Calculated properties

| Formula | Symmetry | System | Method | Remark | Result | expt. |
|---|---|---|---|---|---|---|
| berthierite (FeSb2S4) | Pnma | - | r2SCAN+D3 | D3 may have made this false | lattice constant a 11.431 Å; lattice constant b 3.740 Å; lattice constant c 14.073 Å | a = 11.385, b = 3.765, c = 14.147 Å (orthorhombic berthierite, Pnma setting, powder XRD, on the paper's own axes) |
| tungsten(VI) oxytetrachloride | I4, #79 | - | r2SCAN+rVV10 | - | highest phonon at Γ with LO-TO splitting 919 cm⁻¹ | - |
| chalcopyrite zinc germanium diarsenide | I-42d, #122 | structure relaxed at the r²SCAN level | QSGW | - | theoretical band gap 1.3 eV | band gap 1.15 eV |
| TaMn<sub>2</sub> | P6<sub>3</sub>/mmc, #194 | - | PBE+D3 | - | spin moment of Ta 0.02 μB; spin moment of Mn 0.86 μB | - |
| B3 aluminium arsenide | - | structure relaxed at the r²SCAN level | G0W0 from r2SCAN | - | theoretical band gap 2.5 eV | band gap 2.16 eV (cubic, indirect) |
| matlockite-type lead bromofluoride | - | - | r2SCAN, at 300 K with vibrations | - | volume 23 Å³/atom | volume 22.10 Å³/atom (diffraction) |
| Ba3Ho2P4S16 | Pbcn | - | r2SCANh | - | lattice constant a 19.251 Å; lattice constant b 10.331 Å; lattice constant c 12.669 Å | a = 19.088, b = 10.248, c = 12.565 Å (293 K, diffraction, on the paper's own axes) |
| iron(II) pyroborate | P-1, #2 | - | DFT-r2SCAN | - | formation energy -2.0 eV/atom | - |